Q: What does GLLB-SC give for SnF₂Br₂ in No. 65 ((010) plane strained biaxially by -2.4%) (remark: doubtful)?
A: The harmonic mean of the directional hole effective masses is 2.815 m_0.

Q: What does PET-OMAD-S (machine-learned potential) give for PdAgCuBi in No. 156?
A: The G_Hill is 14.44 GPa, the VRH-averaged elastic modulus E is 41.19 GPa, the c11 is 96.75 GPa, the c12 is 81.22 GPa, the c13 is 96.65 GPa and the c33 is 145.4 GPa.

Measurements on unstrained LaHg2 (AlB2 type, P6/mmm) find a = 4.958, c = 3.64 Å.
Q: What does PBE give for LaHg₂ in No. 191 ((0001) plane strained biaxially by -1%)?
A: The a-axis lattice constant is 5.034 Å, the c-axis lattice parameter is 3.665 Å, the density is 11.15 g/cm^3, the ⟨dNN⟩ is 3.083 Å, the d_min(La–first shell) is 3.436 Å and the maximum distance from La to its first-shell neighbors is 3.665 Å.

Task: estimate the HSE06@PBE result for SrPbF4 in R-3m.
Answer: computed lowest direct band-gap energy E_dir 6.332 eV

Measurements on BN (hexagonal (layered), P63/mmc) find a smallest direct gap of 6.42 eV (film, 300 K, photocurrent excitation spectroscopy).
Task: estimate the GW (G₀W₀@PBE) result for c-BN (at 4.5 gigapascals).
Answer: computed lowest direct band-gap energy E_dir 11.11 eV

Task: estimate the LDA result for SnZnS2 in Pm (-4.5% biaxial strain in the (010) plane).
Answer: volume per atom 21.6 Å³/atom

Q: What does PBEsol give for Ti₃Ta₅C₄ in No. 156 (uniaxial [0001] strain of -1.5%) (remark: doubtful: the average over energy may be far from the value at the Fermi level itself, and can even change the other way)?
A: The density of states within about 0.4 eV of the Fermi energy is 0.620 states/eV per atom.

As measured, SiC (P3m1) has a volume of 10.34 Å³/atom (diffraction).
Q: What does LDA give for 10H-SiC in No. 156?
A: The volume per atom is 10.1 Å³/atom.

In experiments on CaCl2 (Pnnm), the volume is 28.09 Å³/atom (diffraction).
Q: What does vdW-DF-C09 give for CaCl₂ in No. 166?
A: The volume per atom is 26.2 Å³/atom.

Q: What does SevenNet-0 (machine-learned potential) give for CoNiB in Fmmm (-3.6% biaxial strain in the (100) plane)?
A: The strain energy is 26.93 meV per atom and the average in-plane stress (tensile positive) is -14.49 GPa.

Task: estimate the GW (G₀W₀@PBE) result for CsRbHfF₆ in No. 156.
Answer: computed lowest direct band-gap energy E_dir 10.31 eV

Task: estimate the PBEsol result for AlTaO4 in Cmmm (remark: without LO-TO splitting).
Answer: maximum zone-center phonon frequency (no LO-TO splitting) 843 cm^-1

Experimentally, Si3N4 (amorphous) at ambient pressure has a band gap of 5.0 eV (approximate value).
Task: estimate the MS2 result for willemite-II Si₃N₄ in No. 220 (at 4 gigapascals).
Answer: computed electronic band gap 4.54 eV

Q: What does PBE+U give for LaCuOS in P4/nmm (+1.5% biaxial strain in the (110) plane) (remark: doubtful)?
A: The average in-plane stress (tensile positive) is 1.880 GPa.

Task: estimate the PBEsol result for La2TiScO6 in P4/mmm (remark: doubtful: it includes the strain energy of another functional's geometry).
Answer: E_form -3.32 eV atom⁻¹

Task: estimate the PW91 result for ScCd₂AsO₆ in No. 123 (remark: doubtful: it includes the strain energy of another functional's geometry).
Answer: E_form -1.42 eV atom⁻¹

Task: estimate the PBE result for ZrSiO₄ in No. 13 (remark: doubtful).
Answer: harmonic mean of the directional hole effective masses 2.035 m_0

Task: estimate the PBEsol result for CuGeO₂ in No. 36 (remark: doubtful: it relaxed to a cell whose proportions differ from the given one's by over 8%).
Answer: density of states within about 0.2 eV of the Fermi energy 0.313 states/eV per atom

Q: What does PBEsol give for K₂PbHfO₄ in No. 164?
A: The density of states within about 0.2 eV of the Fermi energy is 0.733 states/eV per atom.

Q: What does HSE06@PBE give for K₂NaCl₃ in No. 139 ((001) plane strained biaxially by -2%)?
A: The computed lowest direct band-gap energy E_dir is 6.249 eV.

Q: What does LDA give for W2MoO9 in P-3m1 (+3.6% biaxial strain in the (0001) plane) (remark: doubtful: the gap is so narrow that the bands may be crossed or inverted)?
A: The computed electronic band gap is 0.06 eV.

Q: What does MACE-MPA-0 (machine-learned potential) give for Be₃ZnO₄ in No. 121?
A: The E_form is -2.48 eV atom⁻¹.

Q: What does PET-OMat-S (machine-learned potential) give for MoFeB₈ in No. 12?
A: The E_form is -0.11 eV atom⁻¹.

Q: What does PET-OMAD-S (machine-learned potential) give for δ-TaN in Fm-3m (remark: without LO-TO splitting)?
A: The maximum zone-center phonon frequency (no LO-TO splitting) is 466 cm^-1.